First-principles data

Compound; Space group; System; Theory; Remark; Work function Φ [eV]; measured
orthorhombic MnCoCTe(1 0 0); Pmn21; d_slab = 8.8 Å; GGA-PBEsol; -; 4.61; -
tetragonal Ni2HfSi2(1 0 0); I4/mmm; d_slab = 5.6 Å; GGA-PBE; -; 4.71; -
orthorhombic PbSr(0 1 0); Cmcm; d_slab = 12.4 Å; GGA-PBE; -; 2.34; -
tetragonal TlAuSe2(1 0 0); I-4m2; d_slab = 5.5 Å; r2SCAN+rVV10; -; 5.06; -
antifluorite magnesium germanide(3 1 1); -; d_slab = 13.4 Å; PBEsol+D3(BJ); -; 3.91; -
cubic niobium monocarbide (NbC); F-43m; (1 1 0) surface, d_slab = 6.8 Å; GGA-PBEsol; -; 3.98; NbC (Fm-3m): work function = 4.02 eV (298 K)
hexagonal VTl2CS(11-20); P-6m2; d_slab = 6.9 Å; GGA-PBEsol; -; 3.51; -
TiP-type hafnium phosphide(11-20); -; d_slab = 3.6 Å; r²SCAN; -; 4.65; -
CoNi3B2; Fmm2; (110) surface, 3.6 Å film; GGA-PBEsol; -; 4.46; -
tetragonal VTaC2(1 1 0); P4/mmm; d_slab = 10.9 Å; GGA-PBE; -; 3.86; -
2H-tantalum(IV) sulfide; -; two-dimensional crystal, 4L; MS2; -; 6.10; TaS2 (P63/mmc): work function = 5.6 eV
cubic AgMg2Li(1 1 0); Fm-3m; d_slab = 7.1 Å; r2SCAN+rVV10; -; 3.86; -
Co; -; (001) film, about 12 Å thick, with Ni for the outermost Co; GGA-PBE; -; 4.79; -
cubic nickel (Ni); Fm-3m; (1 1 1) surface, d_slab = 5.9 Å; GGA-PBEsol; -; 5.23; work function = 5.35 eV (fcc, (111) face)
C54 titanium digermanide(0 0 1); Fddd; d_slab = 10.9 Å; GGA-PBE; -; 4.26; -
rhombohedral CuMn(10-10); R-3m; d_slab = 3.5 Å; rev-vdW-DF2; doubtful; 4.57; -
PdPt2Co3O6; C2/m; (010) surface, 4.2 Å film; LDA; -; 4.71; -
LiIrGa2; -; (110) film, about 8 Å thick, with Mg for the outermost Li; r2SCAN+rVV10; -; 3.96; -
CoPdO2 delafossite(11-20); -; d_slab = 4.3 Å; GGA-PBEsol; -; 4.74; CoPdO2 (R-3m): work function = 7.8 eV (single crystal, (0001) face, scanning tunnelling microscopy)
thallous oxide (Tl2O); -; O-site F in a sheet, 1/12 substitution; r2SCAN+D3(BJ); doubtful; 3.46; -
palladium ditelluride (PdTe2); -; thin (10-10)-oriented layer, approx. thickness 11 Å, S instead of the outermost Te; GGA-PBE; -; 5.25; -
alpha-Zr; P63/mmc; (0001) surface, 10.2 Å film; r²SCAN; -; 4.31; Zr (P63/mmc): work function = 4 eV (polycrystal, preferred literature value)
Bi2Se3; -; neutral Bi vacancy in a sheet, 35-atom cell; PBEsol+D3(BJ); doubtful; 5.99; -
WPI; P63mc; sheet, 2 layers; PBE+D3(BJ); doubtful; 3.05; -
1T-TiSSe; P3m1; two-dimensional crystal, 1-layer-thick film; LDA; doubtful; 5.71; -
ScSbSe2Te; R3m; sheet, 3 layers; HSE; doubtful; 6.31; -
cubic ZnMn(1 1 0); Pm-3m; d_slab = 10.4 Å; GGA-PBE; -; 4.43; -
titania (TiO2); -; thin (100)-oriented layer, approx. thickness 9 Å, Te instead of the outermost O; GGA-PBEsol; -; 4.68; -
aluminum antimonide (AlSb); -; thin (100)-oriented layer, approx. thickness 14 Å, Bi instead of the outermost Sb; r2SCAN+rVV10; -; 4.11; -
zinc-blende niobium mononitride(1 1 0); -; d_slab = 6.7 Å; r²SCAN; -; 4.13; NbN (phase not stated): work function = 3.92 eV
Li2AgPb; -; (110) film, about 9 Å thick, with Mg for the outermost Pb; LDA; -; 3.80; -
orthorhombic NbHfO4(1 0 0); Pmmn; d_slab = 5.4 Å; r2SCAN+SOC; -; 3.31; -